Calculated properties

| Crystal | Symmetry | System | measured | Theory | Remark | Result |
|---|---|---|---|---|---|---|
| KLaSe2 | R-3m | - | a = 4.405, c = 22.784 Å (powder X-ray diffraction) | PBEsol | - | density 4.447 g/cm³; mean distance to the nearest neighbour 3.080 Å; lattice constant a 4.386 Å; lattice constant c 22.59 Å; mean distance from the La site to its 6 nearest neighbours 2.997 Å |
| Mn2AlGaN | P4/mmm | on the lattice of Mn2RuGaN | - | PBEsol | - | net magnetic moment 0.55 μB per atom |
| LiAgScAlSe4 | Aem2 | - | - | PBE0 | doubtful: it includes the strain energy of another functional's geometry | energy relative to the I-4 order 57.83 meV/atom |
| Nb2Sn3Se10 | C2/m | on the lattice of Nb2Sn3S10 | - | HSE06+D3(BJ) | - | calculated band gap 0.00 eV |
| CoMnO2F2 | Cmmm | - | - | r2SCAN+rVV10 | not the ground state | formation energy -2.03 eV per atom |
| C2CuN2Se2 | C2/m | - | - | HSE06+D3(BJ) | - | volume 17.6 Å³ per atom |
| Hf2ZrTiN4 | C2/m | - | - | r2SCAN | - | shortest distance from Zr to its first shell of neighbours 2.267 Å; longest distance from Zr to its first shell of neighbours 2.276 Å |
| TlGaSSe | P6_3mc | uniaxial strain ε = +2.4% along [11-20] | - | PET-OMat-S+D3(BJ) (machine-learned potential) | - | volume 25.9 Å³ per atom |
| Ta3In2S6 | R32 | - | - | OFR2 | - | density of states within about 0.4 eV of the Fermi level 0.266 states/eV per atom |
| Cu3Al2InSe6 | C2 | - | - | r2SCAN+D3(BJ)-ATM | - | volume 22.2 Å³ per atom |
| CsAs4N3O6 | P6/mmm | - | - | HSE06+D3(BJ) | - | mean electron effective mass 0.42 electron masses |
| fcc Ar | - | biaxially strained by +1.6% in the (111) plane | unstrained Ar (solid, Fm-3m): electron mass = 0.5 m_e (from Wannier series of Xe impurity, impurity exciton spectra) | r2SCAN+D3(BJ) | - | mean electron effective mass 0.57 electron masses |
| Fe6Cu3PdNi2 | P4/mmm | - | - | PBEsol | - | formation energy 0.08 eV per atom |
| RuCoIr6 | P4/mmm | 10 GPa | - | PBEsol | - | density of states within about 0.2 eV of the Fermi level 1.075 states/eV per atom |
| CdAl2Se4 | I-4 | in the unit cell of CdAl2S4 | - | GLLB-SC | - | mean electron effective mass 0.28 electron masses |
| Mg2FeH6 | Fm-3m | applied [110]–[001] shear of +2.25% | unstrained Mg2FeH6 (Fm-3m): highest zone-centre phonon = 1873 cm⁻¹ (Raman and inelastic neutron scattering) | PBEsol | without LO-TO splitting | highest zone-center phonon frequency 1923 cm⁻¹ |
| HfNiGa | P-62m | - | - | PBEsol | - | volume 15.0 Å³ per atom |
| Ta2SnO6 | C2/c | under biaxial strain of -4.5% in the (010) plane, other dimensions fixed | - | GLLB-SC | - | hole mass (harmonic mean over directions) 1.002 m_e |
| C12H12S4 | P2_1/c | - | - | DD-RSH-CAM | - | calculated band gap 3.39 eV |
| La4SbP2Se | P2/m | - | - | PBEsol | - | density of states within about 0.2 eV of the Fermi level 0.315 states/eV per atom |
| Ga2PAs | Cm | - | - | PET-OMat-S (machine-learned potential) | - | volume 22.3 Å³ per atom |
| Be4MgTe5 | I-4m2 | - | - | mBJ | - | mean electron effective mass 0.41 electron masses |
| C8H8I4 | P2_1/c | - | - | rVV10 | - | calculated smallest direct gap 2.248 eV |
| Ti2PtNiGe2 | R3m | - | - | PBEsol | - | volume 16.0 Å³ per atom |
| PbF4 | C2/c | - | - | MGGAC | - | mean electron effective mass 0.49 electron masses |
| In2BiSe | R-3m | - | - | MACE-MPA-0 (machine-learned potential) | - | volume 28.5 Å³ per atom |
| Nb2TaVSn4Sb4 | I4mm | - | - | PBEsol | - | density of states within about 0.4 eV of the Fermi level 0.392 states/eV per atom |
| NaBiTi2O6 | C2/c | - | NaBiTi2O6 (alloy, R3c): band gap = 3.26 eV (diffuse reflectance) | HISS | - | calculated band gap 5.27 eV |
| ReSeTe | P-1 | - | - | rev-vdW-DF2 | - | hole mass (harmonic mean over directions) 0.561 m_e |
| BaCaCu8Sb4 | C2/m | - | - | r2SCAN-L | - | density of states within about 0.4 eV of the Fermi level 0.376 states/eV per atom |
| MgTl2CdF6 | P4/mmm | - | - | GAM | - | bulk modulus 59 GPa |
| Ir21B6Sn2 | Fm-3m | 20 GPa | - | PBEsol | - | volume 12.3 Å³ per atom |